ZrNb2C3 [Immm] / r²SCAN / G: 201 GPa / Young modulus: 489 GPa
SrLi2SiO4 [No. 152] / r²SCAN / G: 62 GPa / Young modulus: 152 GPa
β-Y2Si2O7 [No. 12] / r²SCAN / G: 62 GPa / Young modulus: 164 GPa; vs expt.: shear modulus 65 GPa, Young's modulus 170 GPa
Ca4Te3S [No. 123] / r2SCAN+rVV10 / G: 30 GPa / Young modulus: 73 GPa
Ir2Ru3Ca2B4 [No. 69] / r²SCAN / G: 84 GPa / Young modulus: 217 GPa
ScTiSb [P4/nmm] / r²SCAN / G: 48 GPa / Young modulus: 123 GPa
double perovskite TiMgLa2O6 / r²SCAN / G: 91 GPa / Young modulus: 229 GPa
C15 Pd2Sr / r²SCAN / G: 35 GPa / Young modulus: 93 GPa